First-principles data

TiGeTe4 [Cmc2_1, orthorhombic] / r2SCAN+D3(BJ) / lattice parameter a: 3.903 Å / b-axis lattice constant: 15.96 Å / cell length c: 10.84 Å / theoretical density: 6.209 g/cm³ / nearest-neighbor distance averaged over all atoms: 2.691 Å / mean layer spacing: 7.978 Å
Mo2V2S3Te5 [P3m1, trigonal] / rVV10 / lattice parameter a: 3.462 Å / cell length c: 26.69 Å
SrPtPd2As [C2/m, monoclinic] / DFT (r2SCAN) / lattice parameter a: 8.420 Å / b-axis lattice constant: 8.421 Å / cell length c: 5.524 Å
FrKCl2 [R-3m, rhombohedral] / DFT (r2SCAN) / lattice parameter a: 4.700 Å / cell length c: 23.75 Å
Y2C3N6 [C2/m, monoclinic], point defect Sm_Y, 1-in-6 replacement / DFT (PBEsol) / lattice parameter a: 14.20 Å / b-axis lattice constant: 3.767 Å / cell length c: 5.225 Å / average nearest-neighbor distance at the 7-coordinate dopant site: 2.472 Å / change in cell volume per atom: 1.275 %
CaRuNiSi2 [I-4m2, tetragonal], point defect Zr_Ca, 1-in-5 replacement / DFT (r2SCAN) / lattice parameter a: 3.946 Å / cell length c: 9.986 Å / average nearest-neighbor distance at the 16-coordinate dopant site: 3.101 Å / change in cell volume per atom: -2.247 %
Sc4Rh7Ge6 [Im-3m, cubic], point defect Hf_Sc, 1-in-8 replacement / DFT (r2SCAN) / lattice parameter a: 8.121 Å / average nearest-neighbor distance at the 12-coordinate dopant site: 2.892 Å / change in cell volume per atom: -0.039 %
Zn2SiO4-V [Imma] / DFT (r2SCAN) / lattice parameter a: 5.736 Å / b-axis lattice constant: 11.50 Å / cell length c: 8.389 Å; vs experimental value: a = 5.74, b = 11.507, c = 8.396 Å (diffraction, on the paper's own axes)
TiPd [P4/mmm, tetragonal] / DFT (r2SCAN) / lattice parameter a: 2.815 Å / cell length c: 3.860 Å / theoretical density: 8.373 g/cm³ / nearest-neighbor distance averaged over all atoms: 2.773 Å / closest atom–atom distance: 2.773 Å
Hf3C2Si [P6_3/mmc, hexagonal] / DFT (r2SCAN) / lattice parameter a: 3.293 Å / cell length c: 18.54 Å
Cd6S5Se [C222, orthorhombic], point defect I_S (site 2 of 3), 1-in-10 replacement / DFT (r2SCAN) / lattice parameter a: 6.021 Å / b-axis lattice constant: 18.02 Å / cell length c: 6.013 Å / average nearest-neighbor distance at the 4-coordinate dopant site: 2.998 Å / change in cell volume per atom: 4.829 %
CaSnO3 [Pnma], Bi substituting for Sn, 1 in 8 / hybrid DFT (HSE06) / lattice parameter a: 5.720 Å / b-axis lattice constant: 7.945 Å / cell length c: 5.541 Å / average nearest-neighbor distance at the 6-coordinate dopant site: 2.182 Å / change in cell volume per atom: 2.115 %
Hf3SnS4Se4 [P3m1, trigonal] / r2SCAN+D3(BJ) / lattice parameter a: 3.695 Å / cell length c: 24.21 Å
Ag6ZnGa [P4/mmm, tetragonal] / DFT (r2SCAN) / lattice parameter a: 4.106 Å / cell length c: 7.923 Å
Ba3NiO4 [R-3c, rhombohedral] / DFT (PBEsol) / lattice parameter a: 7.738 Å / cell length c: 16.50 Å
W2STe3 [Pm] / r2SCAN+D3(BJ) / lattice parameter a: 6.138 Å / b-axis lattice constant: 3.407 Å / cell length c: 14.21 Å / conventional unit-cell parameter β: 94.06 °
TaRe3S4Te4 [R3m, rhombohedral], point defect P_Te (next to 3 Re), 1-in-16 replacement / DFT (r2SCAN) / lattice parameter a: 7.074 Å / cell length c: 18.43 Å / average nearest-neighbor distance at the 3-coordinate dopant site: 2.504 Å / change in cell volume per atom: -0.737 %
chalcopyrite CuGaSe2, point defect Pt_Cu, dopant: Pt, 25% / DFT (r2SCAN) / lattice parameter a: 5.623 Å / cell length c: 11.21 Å / average nearest-neighbor distance at the 4-coordinate dopant site: 2.464 Å / change in cell volume per atom: 1.506 %
Mo3B2 [P4/mbm, tetragonal], point defect Gd_Mo (12-fold site), 1-in-18 replacement / DFT (PBEsol) / lattice parameter a: 6.030 Å / cell length c: 3.149 Å / average nearest-neighbor distance at the 12-coordinate dopant site: 2.690 Å / change in cell volume per atom: 2.292 %
γ-Si3N4, point defect Rh_Si (4-fold site), dopant: Rh, 4.17% / DFT (r2SCAN) / lattice parameter a: 7.774 Å / average nearest-neighbor distance at the 4-coordinate dopant site: 1.950 Å / change in cell volume per atom: 1.718 %
Cu2O [Pn-3m], Sb substituting for Cu, 1 in 16 / DFT (r2SCAN) / lattice parameter a: 4.324 Å / average nearest-neighbor distance at the 2-coordinate dopant site: 2.249 Å / change in cell volume per atom: 4.947 %
Hf2Mo3Si [P6_3/mmc, hexagonal] / DFT (r2SCAN) / lattice parameter a: 5.260 Å / cell length c: 8.597 Å
Mg3Y2 [P4/mmm, tetragonal] / DFT (r2SCAN) / lattice parameter a: 3.766 Å / cell length c: 18.81 Å / theoretical density: 3.121 g/cm³ / nearest-neighbor distance averaged over all atoms: 3.231 Å / closest atom–atom distance: 3.141 Å
La3NiIn5 [P31m, trigonal] / DFT (r2SCAN) / lattice parameter a: 7.691 Å / cell length c: 4.660 Å
ordered AlAs0.25Sb0.75 [I-42m, tetragonal], point defect Sn_Al (site 1 of 2), 1-in-16 replacement / DFT (r2SCAN) / lattice parameter a: 6.095 Å / cell length c: 24.25 Å / average nearest-neighbor distance at the 4-coordinate dopant site: 2.828 Å / change in cell volume per atom: 1.686 %
CsKCl2F2 [I4mm] / hybrid DFT (HSE06) / lattice parameter a: 4.049 Å / cell length c: 19.64 Å
TiPd3 [I4/mmm, tetragonal] / DFT (r2SCAN) / lattice parameter a: 3.905 Å / cell length c: 7.784 Å
Ge7Si4C3 [Cm], N substituting for C (site 1 of 3), 1 in 9 / DFT (r2SCAN) / lattice parameter a: 6.375 Å / b-axis lattice constant: 3.602 Å / cell length c: 20.94 Å / ⟨dNN⟩ at the dopant site: 1.744 Å / change in cell volume per atom: -0.561 %
TiSi2 [P3_212, trigonal] / DFT (r2SCAN) / lattice parameter a: 4.708 Å / cell length c: 6.557 Å
Ti2Co2NiSi4 [P-3m1, trigonal], point defect Cu_Co, dopant: Cu, 25% / DFT (r2SCAN) / lattice parameter a: 3.846 Å / cell length c: 9.784 Å / average nearest-neighbor distance at the 8-coordinate dopant site: 2.430 Å / change in cell volume per atom: 1.639 %
AgCuFe2O4 [P-6m2, hexagonal] / DFT (r2SCAN) / lattice parameter a: 3.028 Å / cell length c: 11.97 Å
B1 ScS, point defect Sn_Sc, 1-in-16 replacement / DFT (r2SCAN) / lattice parameter a: 5.254 Å / average nearest-neighbor distance at the 6-coordinate dopant site: 2.692 Å / change in cell volume per atom: 2.596 %